Calculated properties

At the HSE06+D3 level, NaH2N [P-421m] (-1% biaxial strain in the (001) plane) (remark: without LO-TO splitting) shows a top zone-centre optical mode of 3443 cm⁻¹. Experimentally, unstrained NaH2N (Fddd) has a highest zone-centre phonon of 3258 cm⁻¹ (powder, 295 K, Raman spectroscopy).

According to PET-OMat-S (machine-learned potential), Cu1 Mo3 [#10] (on the lattice of Mo3Ag) (remark: without LO-TO splitting) has a top zone-centre optical mode of 197 cm⁻¹.

According to r2SCAN, Ca1 Ga2 Pd1 Si1 [#107] (remark: without LO-TO splitting) has a top zone-centre optical mode of 337 cm⁻¹.

According to HSE06, Pb4CdS3Se2 [I4mm] (+2.25% biaxial strain in the (110) plane, other dimensions held) (remark: without LO-TO splitting) has a top zone-centre optical mode of 231 cm⁻¹.

At the r2SCAN level, η-Ti3N2 [R-3m] (remark: without LO-TO splitting) shows a top zone-centre optical mode of 545 cm⁻¹.

At the PET-MAD-S 1.6 (machine-learned potential) level, Ca1 H1 Na2 Sb1 [#123] (remark: without LO-TO splitting) shows a top zone-centre optical mode of 778 cm⁻¹.

According to r2SCAN, Cs1 I6 Sb1 [#166] (remark: without LO-TO splitting) has a top zone-centre optical mode of 139 cm⁻¹.

At the PBEsol level, PZO [#46] (remark: without LO-TO splitting) shows a top zone-centre optical mode of 739 cm⁻¹.

According to PBEsol, Ge1 Li2 Se2 Te1 [#44] (-1.5% biaxial strain in the (001) plane) (remark: without LO-TO splitting) has a top zone-centre optical mode of 375 cm⁻¹.

According to PBEsol, Al1 In1 Mo2 O8 [#164] (+1% biaxial strain in the (0001) plane) (remark: without LO-TO splitting) has a top zone-centre optical mode of 975 cm⁻¹.

According to PBEsol, calcium orthogermanate [#55] (on the lattice of Ca2SnO4) (remark: without LO-TO splitting) has a top zone-centre optical mode of 611 cm⁻¹.

At the PET-OMat-S (machine-learned potential) level, Br6 Ge1 In1 Rb1 [#149] (remark: without LO-TO splitting) shows a top zone-centre optical mode of 183 cm⁻¹.

At the PBEsol level, Ag1 Cu4 Li5 [#65] (remark: without LO-TO splitting) shows a top zone-centre optical mode of 449 cm⁻¹.

According to PET-OMat-S (machine-learned potential), Hf1 Mo1 S8 Sn2 [#12] (+0.75% biaxial strain in the (010) plane) (remark: without LO-TO splitting) has a top zone-centre optical mode of 321 cm⁻¹.

At the PBEsol level, Ag1 Cu1 In2 Ni2 [#156] (-3% biaxial strain in the (11-20) plane, other dimensions held) (remark: without LO-TO splitting) shows a top zone-centre optical mode of 245 cm⁻¹.

At the r2SCAN level, RbCdSbF6 [P312] (remark: without LO-TO splitting) shows a top zone-centre optical mode of 416 cm⁻¹.